DFT-HSE06 run on Ca2HgZnSe4 (calcium mercury zinc selenide) (#160) (remark: without LO-TO splitting) finished: ω_max(Γ) = 262 cm⁻¹
PET-OMat-S (machine-learned potential) run on ZrNi2Si2 (zirconium nickel silicide) (#139), fixed TaNi2Si2 cell (remark: without LO-TO splitting) finished: ω_max(Γ) = 519 cm⁻¹
DFT-PBEsol run on ZnMgCs2STe2 (#8) (remark: without LO-TO splitting) finished: ω_max(Γ) = 381 cm⁻¹
PBEsol0 run on MoCs2OF5 (#107), -1.2% biaxial strain parallel to (001) (remark: without LO-TO splitting) finished: ω_max(Γ) = 997 cm⁻¹
DFT-r2SCAN run on corundum-type gallium(III) oxide (remark: without LO-TO splitting) finished: ω_max(Γ) = 700 cm⁻¹ [measured: Ga2O3 (corundum, R-3c): highest zone-centre phonon = 686.7 cm⁻¹ (film, Raman scattering)]
DFT-PBEsol run on NaK2AlF6 (Fm-3m) (remark: without LO-TO splitting) finished: ω_max(Γ) = 574 cm⁻¹ [measured: highest zone-centre phonon = 590 cm⁻¹ (infrared band)]
DFT-PBEsol run on Al2InPAs2 (#156) (remark: without LO-TO splitting) finished: ω_max(Γ) = 413 cm⁻¹
DFT-r2SCAN run on Sn5S3Se2 (#166), fixed Pb5S3Se2 cell (remark: without LO-TO splitting) finished: ω_max(Γ) = 203 cm⁻¹
DFT-HSE06 run on Al2In2N3P (#156) (remark: without LO-TO splitting) finished: ω_max(Γ) = 758 cm⁻¹
SevenNet-l3i5 (machine-learned potential) run on monoclinic BaBiO3 (C2/m), +2% biaxial strain in the (001) plane, other dimensions held (remark: without LO-TO splitting) finished: ω_max(Γ) = 415 cm⁻¹ [measured: unstrained BaBiO3 (monoclinic distorted perovskite, C2/m): highest zone-centre phonon = 570 cm⁻¹ (Raman scattering)]
DFT-PBEsol run on intermetallic ZrPtSn (#216) (remark: without LO-TO splitting) finished: ω_max(Γ) = 193 cm⁻¹
DFT-r2SCAN run on Hg2Zn4S3Se3 (P3m1), +2% uniaxial strain along [0001], other dimensions held (remark: without LO-TO splitting) finished: ω_max(Γ) = 320 cm⁻¹
DFT-r2SCAN run on Pd3ZnO6 (palladium zinc oxide) (#65) (remark: without LO-TO splitting) finished: ω_max(Γ) = 732 cm⁻¹
DFT-r2SCAN run on AgCuCl6 (silver copper chloride) (#149) (remark: without LO-TO splitting) finished: ω_max(Γ) = 259 cm⁻¹
DFT-PBEsol run on intermetallic MoNi (#129), fixed TaNi cell (remark: without LO-TO splitting) finished: ω_max(Γ) = 182 cm⁻¹
r2SCAN+D3(BJ) run on GaSeI (#12), fixed AlSeI cell (remark: without LO-TO splitting) finished: ω_max(Γ) = 285 cm⁻¹